- GaCrO3 (C2/m): DFT-r2SCAN crystal density 5.35 g/cm3, E_hull (compound itself excluded from the hull) 6 meV per atom, crystal binding energy relative to isolated atoms 5.22 eV per atom
- Pd3CdH (Pm-3m): DFT-r2SCAN crystal density 10.92 g/cm3, E_hull (compound itself excluded from the hull) -44 meV per atom, crystal binding energy relative to isolated atoms 3.45 eV per atom, N(EF) 0.55 per eV per atom
- Ga8O5(BO4)(BO3)3 (Cm): AMSET without the carriers' screening of phonons (r²SCAN's bands fitted to HSE06's, with spin-orbit coupling) relative contribution of polar optical phonons to electron scattering in the pure crystal at 900 K 98 %, AMSET n-type PF_best/PF_worst at 900 K and the optimal doping for the best axis 1.2, peak n-type thermoelectric power factor S²σ at 900 K along the most favorable axis, from AMSET 2.2 μW/(cm K²), electrical conductivity at an electron concentration of 10¹⁹ cm⁻³ and 900 K (AMSET) 11 S/cm, electron drift mobility μ computed using AMSET at a carrier density of 10¹⁹ cm⁻³ and 900 K 7 cm²/Vs
- GaAl4Sb5(120) (I-4): DFT-r2SCAN ionization potential (IP) 5.01 eV
- Ni4AlSi3 (R3): r²SCAN, from the Fermi surface average Drude plasma frequency 3.10 eV
- HgZn3Te4 (I-42m), temperature: 300, mass of: Hg, mass: 65.4: Boltzmann equation in r²SCAN+rVV10, with Hg's mass set to 65.4 average lattice thermal conductivity at 300 K (BTE, r2SCAN) with the atomic mass of one element changed 5.74 W m⁻¹ K⁻¹, phonon thermal conductivity κph in the highest-κ direction at 300 K, from the Boltzmann equation with r2SCAN and a modified mass for one element 5.97 W m⁻¹ K⁻¹, smallest principal component of the lattice thermal conductivity tensor at 300 K from the Boltzmann transport equation with r²SCAN and a modified mass for one element 5.29 W m⁻¹ K⁻¹, ratio of maximum to minimum directional lattice thermal conductivity at 300 K from the Boltzmann transport equation with r2SCAN and an altered atomic mass for one element 1.13, direction-averaged κL at 300 K without isotope scattering (r2SCAN phonon BTE, modified atomic mass for one element) 5.83 W m⁻¹ K⁻¹, mean fractional linewidth ⟨Γ/ω⟩ at T = 300 K from the phonon BTE (r2SCAN, one element assigned a different mass) 1.58 %
- Co19Si8B4(11-2) (C2): DFT-r2SCAN E_surf 2.31 J m⁻²
- V3O6(AsO4) (P-4m2): r²SCAN+U shear modulus G 34 GPa, Young's modulus 83 GPa
- Li2C2 (Immm): Meep, on r²SCAN with the gap of HSE06 extinction ratio of the wire grid at 248 nm 2.1 dB, pass-axis transmittance of the wire grid at 248 nm 92 %
- NaTl3Te2 (C2/m): r²SCAN+rVV10 volume 36.2 Å^3/atom
- YAl3Ge3 (P63mc): DFT-r2SCAN crystal density 4.25 g/cm3, E_hull (compound itself excluded from the hull) -5 meV per atom, crystal binding energy relative to isolated atoms 4.14 eV per atom, N(EF) 0.15 per eV per atom
- Ti3PtN(011) (Cmcm): DFT-r2SCAN workfunction 3.85 eV
- chalcopyrite AgGaSe2: DFT-HSE06 calculated minimum direct band gap 1.44 eV; vs observed: band gap 1.79 eV
- chalcopyrite MgSiAs2: r²SCAN+rVV10 crystal density 3.63 g/cm3, E_hull (compound itself excluded from the hull) -22 meV per atom, crystal binding energy relative to isolated atoms 3.60 eV per atom
- CdZn4Se5 (I-4m2): AMSET without the carriers' screening of phonons (r²SCAN's bands fitted to HSE06's, with spin-orbit coupling) relative contribution of polar optical phonons to electron scattering in the pure crystal at 900 K 96 %, AMSET n-type PF_best/PF_worst at 900 K and the optimal doping for the best axis 1.0, peak n-type thermoelectric power factor S²σ at 900 K along the most favorable axis, from AMSET 5.0 μW/(cm K²), electrical conductivity at an electron concentration of 10¹⁹ cm⁻³ and 900 K (AMSET) 118 S/cm, electron drift mobility μ computed using AMSET at a carrier density of 10¹⁹ cm⁻³ and 900 K 74 cm²/Vs
- CuCdAlTe3(310) (C2221): DFT-r2SCAN E_surf 0.35 J m⁻²